Compound	Space group	System	Theory	Remark	Result	expt.
NiAs-type IrSn	-	+1% biaxial strain in the (11-20) plane	MACE-MPA-0 (machine-learned potential)	-	average volume per atom 20.1 Å³ per atom	unstrained IrSn (P63/mmc): volume = 19.05 Å³/atom (diffraction)
triclinic Po3Se4S2	P1	-	rVV10	-	me* 0.14 m0	-
AgInSiSe4	I-4	-	PBEsol	-	average volume per atom 24.8 Å³ per atom	-
tetragonal Nb2RuNi	P4/mmm	-	r2SCAN+rVV10	-	average volume per atom 14.8 Å³ per atom	-
monoclinic Ta2VGeSi5	C2	-	PBEsol	-	formation enthalpy -0.51 eV/atom	-
hexagonal TiSi	P63/mmc	-	HSE06	-	frequency of the lowest Γ-point optical mode (negative values denote imaginary frequencies) 174.3 cm^-1	-
orthorhombic Nb3WMo6	Amm2	-	r2SCAN+SOC	doubtful: it includes the strain energy of another functional's geometry	alloy formation enthalpy from the I4/mmm parent compounds W2Mo3 and Nb2Mo3 -13.16 meV/atom	-
monoclinic PbZn3Se2Te2	Cm	on the lattice of CdZn3Se2Te2	HSE06	-	calculated lowest direct band-gap energy E_dir 1.676 eV	-
cubic AlNbO4	F-43m	-	HSE06+BSE	-	ground-state direct-exciton binding energy 2.882 eV; lowest bright exciton energy 4.160 eV; index of refraction at 589 nm (excitons included) 1.655	-
cubic Cs2Se	Fm-3m	on the lattice of Cs2S	r2SCAN	-	average nearest-neighbor distance ⟨dNN⟩ 3.537 Å; ⟨dNN⟩ (Se site, 8-fold coordination) 3.537 Å	-
monoclinic ordered Sn0.1Ge0.1Si0.8	Cm	-	WC	doubtful: the gap is so narrow that the bands may be inverted	mh* (harmonic average over directions) 0.196 m0	-
cubic MgLaCu2	Fm-3m	+1.2% biaxial strain in the (111) plane	r2SCAN	-	lattice parameter along the a axis 6.890 Å; mass per unit volume 5.900 g cm⁻³; average nearest-neighbor distance ⟨dNN⟩ 2.838 Å; minimum first-shell distance around Mg 2.796 Å; d_max from Mg to its first coordination shell 3.047 Å; perpendicular strain ε⊥ along the (111) normal -1.821 %	-
trigonal Ca2SnS3	P-3m1	-	LDA	doubtful: it includes the strain energy of another functional's geometry	formation enthalpy -1.71 eV/atom	-
GaAl3As2Bi2	Cm	-	PBEsol	-	Debye temperature from elastic constants 246.9 K	-
tetragonal HfZr2SiO8	I-42m	-	r2SCAN	-	calculated energy band gap 4.59 eV	-
monoclinic Rb2SnCl2Br4	C2/m	-	LDA	-	me* 0.41 m0	-
monoclinic Ba9Te2Se	C2/m	-	r2SCAN+SOC	doubtful: it includes the strain energy of another functional's geometry	formation enthalpy -0.99 eV/atom	-
TiO	P-6m2	-	r2SCAN	-	frequency of the lowest Γ-point optical mode (negative values denote imaginary frequencies) 457.0 cm^-1	-
trigonal BaLaCu2Sn2	P-3m1	-	r2SCAN	-	ρλ product along [001] 36.45 10⁻¹⁶ Ω m²	-
tetragonal BeGaAlTe4	I-4	+1.6% biaxial strain in the (001) plane	HISS+SOC	-	calculated lowest direct band-gap energy E_dir 2.333 eV; elastic strain energy 3.093 meV/atom; average in-plane stress (tensile positive) 1.054 GPa	-
rhombohedral Hf2RuAl3	R-3m	-	HSE06	-	DOS within ~0.2 eV of EF 0.550 states/eV per atom; VRH shear modulus G 96.90 GPa; VRH-averaged elastic modulus E 240.6 GPa; c11 265.0 GPa; c12 98.88 GPa; c13 91.02 GPa	-
cubic MgTiF6	Fm-3m	-	HSE06	-	calculated energy band gap 6.84 eV	-
triclinic Cs2Bi2O5	P1	-2.25% uniaxial strain along [100]	HSE06	-	calculated energy band gap 2.44 eV	-
rhombohedral Ag3SF	R3	-	r2SCAN	without LO-TO splitting	ω_max(Γ) 291 cm^-1	-
monoclinic Ca3LaCd4Si4	C2/m	-	MACE-MPA-0 (machine-learned potential)	doubtful: it relaxed to a cell whose proportions differ from the given one's by over 8%	compression modulus 52 GPa	-
In4AlP4Sb	Imm2	-	r2SCAN	-	average volume per atom 26.2 Å³ per atom	-
orthorhombic IrAgCu2	Pmm2	-	r2SCAN	-	calculated energy band gap 0.00 eV	-
trigonal ZrHf2SSe5	P3m1	-	r2SCAN+D3(BJ)	-	formation enthalpy -1.61 eV/atom	-
Hg4S3Se	Pmn21	-	HSE06	-	average volume per atom 26.8 Å³ per atom	-
trigonal Pd3MgCu2	P-3m1	-	r2SCAN	-	DOS within ~0.2 eV of EF 0.374 states/eV per atom; Drude plasma energy ħω_p averaged over directions 6.662 eV; ab-plane unscreened plasma frequency 6.794 eV; free-carrier plasma energy in the c direction 6.390 eV; direction-averaged resistivity scaling figure of merit (ρ0λ) 9.242 10⁻¹⁶ Ω m²; in-plane ρ0 × λ (⊥ c) 8.460 10⁻¹⁶ Ω m²	-
hexagonal Ca3As2P	P-62m	+0.75% uniaxial strain along [0001]	r2SCAN	without LO-TO splitting	ω_max(Γ) 406 cm^-1	-
Nb2Ru	P-3m1	-	LDA	-	DOS within ~0.2 eV of EF 0.511 states/eV per atom	-